Simulation summary

r2SCAN meta-GGA predicts that zinc-blende ZnS (F-43m) has a volume per atom of 19.6 A^3/atom. Experimentally, ZnS (F-43m) has a volume of 19.09 Å³/atom (diffraction).
DFT (PBEsol) gives rhombohedral lanthanum aluminate (R-3c, No. 167) (under 4.5 GPa) a volume per atom of 10.6 A^3/atom. In the lab, LaAlO3 (R-3c) at ambient pressure shows a volume of 11.05 Å³/atom (diffraction).
GFN1-xTB (tight binding) predicts that hexagonal indium nitride (uniaxial [0001] strain of -1%) has a volume per atom of 17.3 A^3/atom. In the lab, unstrained InN (P63mc) shows a volume of 15.39 Å³/atom (diffraction).
DFT (PBE) predicts that HfNbC2 (R-3m, No. 166) has a volume per atom of 11.9 A^3/atom.
DFT-LDA gives A15 V3Ir a volume per atom of 12.9 A^3/atom. Experimentally, it has a volume of 13.70 Å³/atom (diffraction).
DFT (PBE) gives antifluorite sodium telluride (uniaxial [110] strain of -1.6%) a volume per atom of 33.1 A^3/atom. Experimentally, unstrained Na2Te (Fm-3m) has a volume of 32.60 Å³/atom (diffraction).
SevenNet-l3i5 (machine-learned potential) gives D022 TaGa3 a volume per atom of 16.1 A^3/atom. Measurements on it find a volume of 16.05 Å³/atom (diffraction).
DFT (PBEsol) gives L12 PdCu3 (Pm-3m, No. 221) ((001) biaxial strain, ε = +1.6%) a volume per atom of 12.3 A^3/atom. As measured, unstrained PdCu3 (Pm-3m) has a volume of 12.56 Å³/atom (diffraction).